DFT results

| Formula | Space group | Method | Unit-cell parameter a [Å] | Unit cell dimension c [Å] | experiment |
|---|---|---|---|---|---|
| tetragonal Cd$_{12}$Ge$_{17}$B$_8$O$_{58}$ | P$\bar{4}$ | BLYP | 15.331 | 4.820 | a = 14.928, c = 4.697 Å (293 K, diffraction) |